{"formula": "antimony trifluoride", "sg": "#40", "xc": "evGW0@r2SCAN", "theoretical energy gap [eV]": 7.38, "expt.": "optical gap 4.3 eV (UV-vis-NIR absorption edge)"}
{"formula": "Cu3AuO2", "sg": "#3", "xc": "HSE", "theoretical energy gap [eV]": 1.74}
{"formula": "BaSr2SiO5", "sg": "Fmmm", "xc": "HSE", "remark": "doubtful: it includes the strain energy of another functional's geometry", "alloy formation enthalpy from the I4/mcm parent compounds Ba3SiO5 and Sr3SiO5 [meV per atom]": 44.47}
{"formula": "KNa2Au3SbAs", "sg": "R3m", "xc": "r2SCANh", "theoretical energy gap [eV]": 0.73}
{"formula": "CuWSe2", "sg": "#186", "xc": "HISS", "average volume per atom [Å³ per atom]": 18.0}
{"formula": "ZnSn2PbS4", "sg": "#8", "case": "+3% biaxial strain in the (100) plane, other dimensions held", "xc": "HSEsol", "theoretical minimum direct band gap [eV]": 1.825, "strain-induced change in total energy [meV per atom]": 10.55, "average in-plane stress (σxx + σyy)/2 (tensile > 0) [GPa]": 2.133}
{"formula": "Mo4Ta", "sg": "#87", "case": "+3.6% biaxial strain in the (001) plane", "xc": "GGA-PBEsol", "theoretical energy gap [eV]": 0.00}
{"formula": "Mg3CdS3Se", "sg": "#25", "xc": "WC", "elastic Debye temperature θD [K]": 266.4}
{"formula": "In2Cu4TiZr", "sg": "#123", "xc": "GGA-PBEsol", "E_form [eV/atom]": -0.21}
{"formula": "Al2Ru3Ta", "sg": "#65", "xc": "GGA-PBEsol", "bulk modulus [GPa]": 242}
{"formula": "Ga2ZnSc", "sg": "#166", "xc": "GGA-PBEsol", "direction-averaged resistivity scaling figure of merit (ρ0λ) [10⁻¹⁶ Ω m²]": 16.41, "ρλ perpendicular to the c-axis [10⁻¹⁶ Ω m²]": 18.34, "bulk resistivity × MFP, c direction [10⁻¹⁶ Ω m²]": 13.55, "VRH Poisson's ratio": 0.268, "longitudinal sound velocity vl (polycrystalline) [km s⁻¹]": 4.869, "vt (polycrystal) [km s⁻¹]": 2.743}
{"formula": "YScTe", "sg": "P4/nmm", "xc": "PET-OMAD-S (machine-learned potential)", "average volume per atom [Å³ per atom]": 24.2}
{"formula": "AlZnMgSr", "sg": "#216", "case": "at 1.5 GPa", "xc": "PET-OMAD-S (machine-learned potential)", "average volume per atom [Å³ per atom]": 22.0}
{"formula": "AgCuSc2Se4", "sg": "#8", "xc": "HSE", "theoretical energy gap [eV]": 1.86}
{"formula": "CdAlSbSe", "sg": "R3m", "case": "-2.4% biaxial strain in the (0001) plane", "xc": "HSE", "theoretical energy gap [eV]": 1.15}
{"formula": "ordered Sc0.5In0.5N", "sg": "#160", "xc": "TM", "E_form [eV/atom]": -0.79}
{"formula": "Mn2LaO6", "sg": "#162", "xc": "HSE", "electronic density of states near the Fermi level (within about 0.2 eV) [states/eV per atom]": 0.393, "electron spin polarization in an energy window around EF [%]": 100, "maximum spin magnetic moment on a single atom [μB]": 2.460}
{"formula": "cadmium cyanamide", "sg": "#166", "xc": "HSEsol", "theoretical energy gap [eV]": 3.52}
{"formula": "Bi2SrBaNa2", "sg": "#115", "xc": "HSE", "frequency of the lowest Γ-point optical mode (negative values denote imaginary frequencies) [cm^-1]": 43.68}
{"formula": "Cu2Sc", "sg": "#191", "xc": "r²SCAN", "average volume per atom [Å³ per atom]": 15.5}
{"formula": "Zn3Ni", "sg": "#139", "xc": "r²SCAN", "phonon-induced electrical resistivity parallel to the basal plane at 300 K [μΩ cm]": 7.782, "phonon-limited resistivity along the c axis at 300 K [μΩ cm]": 12.59, "λe-ph": 0.299, "electron mean free path at 300 K [nm]": 12.84}
{"formula": "ordered Mg0.25Hg0.75S", "sg": "#156", "case": "+4.5% shear strain between [1-100] and [0001]", "xc": "GGA-PBEsol", "strain-induced change in total energy [meV per atom]": 2.110, "shear stress τ [GPa]": 0.613}
{"formula": "AlSiS", "sg": "R-3m", "case": "-0.75% biaxial strain in the (0001) plane", "xc": "r2SCAN+D3(BJ)", "average volume per atom [Å³ per atom]": 21.0}
{"formula": "AuAgBa2O4", "sg": "#12", "xc": "HSE", "E_form [eV/atom]": -1.45}